When Ge2As2STe4 (R3m) (+1% biaxial strain in the (0001) plane) is calculated with DFT-HSE06, the calculated bandgap energy is 0.58 eV.

We ran DFT-PBE on NbTa4C5 (I4/mmm) (2 GPa) and found that its electronic DOS in a window of about ±0.2 eV centered on the Fermi energy is 0.322 states/eV per atom.

When NaBaTiBiO6 (F-43m) (at 12 GPa) is calculated with GLLB-SC (remark: doubtful), the m_h* (harmonic average over directions) is 1.520 m_0.

When BiSbTe3 (Cc) is calculated with SevenNet-l3i5 (machine-learned potential), the mean atomic volume is 35.6 A^3/atom.

When Ti4FeMnO8 (F-43m) (under biaxial strain of +2% in the (001) plane) is calculated with DFT-PBEsol, the electronic DOS in a window of about ±0.4 eV centered on the Fermi energy is 0.630 states/eV per atom, the spin polarization around the Fermi energy is -42.49 %, the maximum site-projected spin moment is 4.184 μB, the strain energy E_s is 4.513 meV per atom and the average of the two in-plane principal stresses (tension taken as positive) is 3.597 GPa.

We ran DFT-PBEsol on Li7NaO4 (Cm) (under biaxial strain of +1% in the (010) plane, other dimensions fixed) and found that its strain energy E_s is 0.709 meV per atom and its average of the two in-plane principal stresses (tension taken as positive) is 1.516 GPa.

We ran DFT-r2SCAN on Nb3Hf3C2N4 (C2/m) and found that its formation energy per atom is -1.42 eV/atom.

When TaNO (C2/m) (under uniaxial strain of -0.5% in the [010] direction) is calculated with DFT-PBEsol, the mean atomic volume is 13.4 A^3/atom. Experimentally, unstrained TaNO (C2/m) has a volume of 13.51 Å³/atom (diffraction).